Computed values

formula	symmetry	case	theory	remark	result	lab value
RuPS	#14	electrons	HSE06 with spin–orbit coupling	-	Seebeck coefficient at 600 K (doping 1e+18 per cm³) -684 μV/K; Seebeck coefficient at 600 K (doping 1e+19 per cm³) -487 μV/K; Seebeck coefficient at 600 K (doping 1e+20 per cm³) -294 μV/K; Seebeck coefficient at 600 K (doping 1e+21 per cm³) -131 μV/K	-
GdMoO4F	P21/c	-	r²SCAN	-	rms displacement along one axis at 0 K (Gd) 0.032 Å; rms displacement along one axis at 0 K (Mo) 0.035 Å; rms displacement along one axis at 0 K (O) 0.062 Å; rms displacement along one axis at 0 K (F) 0.065 Å	-
FeNbO3F	P21/m	at 300 K	r2SCAN+U	-	frequency below which heat is carried (50%) 65 cm-1; frequency below which heat is carried (90%) 427 cm-1	-
Na5Al(PO4)2F2	#147	for T = 300 K	r²SCAN	-	frequency below which heat is carried in 100 nm grains (50%) 53 cm-1; frequency below which heat is carried in 100 nm grains (90%) 255 cm-1	-
Ag3Cu3P2S8	#1	-	r²SCAN	-	Frohlich coupling (hole) 0.61; Frohlich coupling (electron) 0.33	-
SrCaGe	#62	electrons	HSE06 with spin–orbit coupling	-	Seebeck coefficient at 300 K (doping 1e+18 per cm³) -365 μV/K; Seebeck coefficient at 300 K (doping 1e+19 per cm³) -176 μV/K; Seebeck coefficient at 300 K (doping 1e+20 per cm³) -52 μV/K; Seebeck coefficient at 300 K (doping 1e+21 per cm³) -39 μV/K	-
Ba6P3O	#36	-	r2SCAN+rVV10	-	formation energy -1.47 eV/atom	-
PbGaO(BO3)	#62	-	r²SCAN	-	volume 12.3 Å³/atom	volume 12.14 Å³/atom (299 K, diffraction)
ScMo2O7F	#13	electrons	r2SCAN with spin–orbit coupling	-	Seebeck coefficient at 900 K (doping 1e+18 per cm³) -720 μV/K; Seebeck coefficient at 900 K (doping 1e+19 per cm³) -522 μV/K; Seebeck coefficient at 900 K (doping 1e+20 per cm³) -324 μV/K; Seebeck coefficient at 900 K (doping 1e+21 per cm³) -139 μV/K	-
Sr3Sc2O6	#139	holes	r2SCAN with spin–orbit coupling	-	highest power factor over relaxation time (300 K) 6.0 ×10¹⁰ W/(m K² s); highest power factor over relaxation time (600 K) 15 ×10¹⁰ W/(m K² s); highest power factor over relaxation time (900 K) 30 ×10¹⁰ W/(m K² s)	-
MgNiSiO4	Pnma	-	HSE06	-	electronic permittivity 3.07; refractive index 1.75; birefringence 0.102; reflectance below the gap 0.075; electronic polarisability 7.00 Å³ per formula unit	-
ordered Hg0.5Cd0.5Se0.5S0.5	#160	electrons	HSE06 with spin–orbit coupling	-	Seebeck coefficient at 300 K (doping 1e+18 per cm³) -172 μV/K; Seebeck coefficient at 300 K (doping 1e+19 per cm³) -55 μV/K	-
SrS2	#140	-	HSE06	-	electronic permittivity 4.75; refractive index 2.18; birefringence 0.237; reflectance below the gap 0.138; electronic polarisability 9.57 Å³ per formula unit	-
lacunar spinel AlMo4S8	#216	-	r2SCAN and HSE06	-	static dielectric constant 10.0	-
In2AlP3	#119	-	r2SCAN with spin–orbit coupling	-	undoped conductivity over relaxation time (a, 900 K) 0.00012 ×10¹⁸ per Ω m s; undoped conductivity over relaxation time (c, 900 K) 7.4e-05 ×10¹⁸ per Ω m s	-
CuAu-ordered Ga0.5Al0.5N	-	electrons	HSE06 with spin–orbit coupling	-	highest power factor over relaxation time (300 K) 4.2 ×10¹⁰ W/(m K² s); highest power factor over relaxation time (600 K) 16 ×10¹⁰ W/(m K² s); highest power factor over relaxation time (900 K) 34 ×10¹⁰ W/(m K² s)	-
Ag2CdSnS4	#121	for T = 300 K	r2SCAN+rVV10	-	frequency below which heat is carried in 100 nm grains (50%) 46 cm-1; frequency below which heat is carried in 100 nm grains (90%) 125 cm-1	-
Li2B3O4F3	#19	-	r²SCAN	-	mean on site force constant (Li) 70 N/m; mean on site force constant (B) 606 N/m; mean on site force constant (O) 459 N/m; mean on site force constant (F) 199 N/m	-
InCr2F6	#5	for T = 300 K	r2SCAN+U	-	median speed (heat carriers along the best direction) 1.3 km/s; median lifetime (heat carriers along the best direction) 1.9 ps	-
Cs3PO4	#62	-	r²SCAN	-	mean on site force constant (Cs) 42 N/m; mean on site force constant (P) 942 N/m; mean on site force constant (O) 275 N/m	-
ordered MgTe0.25Se0.5S0.25	#115	-	r2SCAN+rVV10	-	percent change of axes for 1 percent of volume (a) 0.28; percent change of axes for 1 percent of volume (c) 0.44	-
BaGa2Se4	#66	electrons	r2SCAN with spin–orbit coupling	-	Seebeck coefficient at 600 K (doping 1e+18 per cm³) -458 μV/K; Seebeck coefficient at 600 K (doping 1e+19 per cm³) -264 μV/K; Seebeck coefficient at 600 K (doping 1e+20 per cm³) -102 μV/K	-
Sc2ZrN3	#71	-	r²SCAN	-	plasma energy (a) 5.7 eV; plasma energy (b) 5.7 eV; plasma energy (c) 5.5 eV	-
BaAg2SiSe4	I-42m	-	r2SCAN with spin–orbit coupling	The undoped crystal's own electrons and holes change the coefficient by 10 μV/K or more up to 10¹⁸ per cm³ at 900 K, and the second set's often at heavier doping and lower temperature too. Those values hang on the gap, and on giving electrons and holes the same relaxation time. r2SCAN usually makes a gap too narrow. HSE06 gives these bands a gap of 1.21 eV	undoped conductivity over relaxation time (a, 600 K) 0.0029 ×10¹⁸ per Ω m s; undoped conductivity over relaxation time (a, 900 K) 0.052 ×10¹⁸ per Ω m s; undoped conductivity over relaxation time (c, 600 K) 0.0016 ×10¹⁸ per Ω m s; undoped conductivity over relaxation time (c, 900 K) 0.028 ×10¹⁸ per Ω m s	-